First-principles data

ordered GaTe0.5Se0.5 (space group #187) by rVV10 -> c44 10.24 GPa, Hill-averaged Poisson ratio 0.259
Ca2ZnO3 (space group Cmc21) by DFT-HSE06 -> calculated VBM–CBM gap 4.11 eV
stannite-type Cu2CdSnTe4, +0.8% uniaxial strain along [001] by DFT-PBEsol -> ΔE vs. the undeformed cell 0.209 meV per atom, σ (uniaxial, tension positive) 0.287 GPa
BeOsSi (space group #107) by PET-OMat-S (machine-learned potential) -> lowest q = 0 optical phonon frequency ν_opt (minus sign if imaginary) 276.2 1/cm, average lattice thermal conductivity at 300 K 22.57 W m⁻¹ K⁻¹, κph(300 K) perpendicular to the c axis 22.01 W m⁻¹ K⁻¹, lattice thermal conductivity parallel to c (300 K) 23.69 W m⁻¹ K⁻¹, isotropic average of the lattice thermal conductivity tensor at 300 K in the absence of isotopic disorder 23.25 W m⁻¹ K⁻¹
ω-Ta by HSE03 (remark: without LO-TO splitting) -> highest-frequency Γ mode without LO–TO splitting 154 1/cm
Ni3S (space group #63), +3% biaxial strain in the (001) plane by PET-OMat-S (machine-learned potential) -> lowest q = 0 optical phonon frequency ν_opt (minus sign if imaginary) 81.46 1/cm
Mn6Se4TeS (space group #8) by DFT-PBEsol -> average DOS within approximately ±0.4 eV of the Fermi level 0.530 states/eV per atom, spin polarisation of the electronic states near the Fermi level -39.62 %, maximum atom-resolved spin moment 4.086 Bohr magnetons
MgY2Cd (space group P4mm) by DFT-PBEsol -> average DOS within approximately ±0.2 eV of the Fermi level 1.066 states/eV per atom, average electron speed at the Fermi level 3.485 10⁵ m/s, G_Hill 26.05 GPa, aggregate Young's modulus Y (VRH) 65.66 GPa, c11 64.51 GPa, c12 30.93 GPa
beta1-Cu3Al, -0.75% uniaxial strain along [111] by DFT-HSE06 (remark: without LO-TO splitting) -> highest-frequency Γ mode without LO–TO splitting 290 1/cm
SrSnS3 (space group #12) by vdW-DF-cx -> V/N 24.0 Å³/atom
Mg2Zn2Se3Te (space group #8) by DFT-HSE06 -> V/N 26.3 Å³/atom
ordered ZnSe0.2Te0.8 (space group #119) by DFT-PBEsol -> V/N 26.7 Å³/atom
FrBa2F5 (space group #139) by r2SCAN+SOC -> V/N 22.5 Å³/atom
1T-SnSe2 (space group #164) by r2SCAN+rVV10+SOC -> V/N 26.3 Å³/atom; vs experiment: volume 25.64 Å³/atom (diffraction)
ZrTi2B2 (space group I4/mmm) by DFT-r2SCAN -> average DOS within approximately ±0.2 eV of the Fermi level 0.886 states/eV per atom, intraband plasma frequency ωp (isotropic average) 5.093 eV, intraband plasma frequency ωp (E ∥ ab) 5.035 eV, unscreened plasma frequency along c 5.206 eV, (ρλ)_avg over directions 7.992 10⁻¹⁶ Ω m², in-plane ρλ product 8.013 10⁻¹⁶ Ω m²
Li3AgCl4 (space group #121) by SCAN -> calculated VBM–CBM gap 4.05 eV
Mo2GeSi3 (space group Amm2) by DFT (LDA) (remark: doubtful: it includes the strain energy of another functional's geometry) -> formation energy -0.47 eV/atom
Ir2RhAl3 (space group #65) by DFT-r2SCAN (remark: doubtful: the average over energy may be far from the value at the Fermi level itself, and can even change the other way) -> average DOS within approximately ±0.2 eV of the Fermi level 0.292 states/eV per atom
GaPTe2Se2 (space group #1) by DFT-r2SCAN -> formation energy -0.21 eV/atom
InGa4P3As2 (space group R3m), +0.5% uniaxial strain along [11-20] by SevenNet-0+D3(BJ) (machine-learned potential) (remark: without LO-TO splitting) -> highest-frequency Γ mode without LO–TO splitting 357 1/cm
VZn3 (space group #194) by DFT-PBEsol -> c33 223.3 GPa, c44 48.66 GPa, maximum atom-resolved spin moment 0.741 Bohr magnetons, Hill-averaged Poisson ratio 0.295, vL (polycrystal) 5.216 km s⁻¹, shear sound speed (polycrystalline) 2.812 km s⁻¹
W2Si (space group #164), on the lattice of W2Al by BEEF-vdW -> calculated VBM–CBM gap 0.00 eV
CsRbMg2P2 (space group #99) by DD-RSH-CAM -> calculated VBM–CBM gap 2.43 eV
LuCoSi (space group P4/nmm) by SevenNet-0 (machine-learned potential) -> formation energy -0.80 eV/atom
SnSi3 (space group Pmma) by DFT-PBEsol -> average DOS within approximately ±0.2 eV of the Fermi level 0.169 states/eV per atom
SnSi2 (space group #12) by evGW0@r2SCAN -> calculated smallest direct gap 1.092 eV
ScPtP (space group #216) by WC (remark: doubtful: the gap is so narrow that the bands may be inverted) -> conduction-band effective mass 0.05 m_0
Ni2CuAg5 (space group #10) by DFT-PBEsol -> V/N 14.5 Å³/atom
ScAlCl6 (space group C2) by rVV10 (remark: doubtful) -> direction-averaged hole mass mh (harmonic mean) 1.560 m_0
Rh2PtCuAl4 (space group #21) by MACE-MPA-0 (machine-learned potential) -> bulk elastic modulus 172 GPa
rutile RuO2, +3.38% shear strain between [100] and [001] by GFN1-xTB (tight binding) -> ΔE vs. the undeformed cell 2.785 meV per atom, shearing stress 2.474 GPa
SrPb2Se3 (space group #164) by DFT-r2SCAN -> V/N 30.1 Å³/atom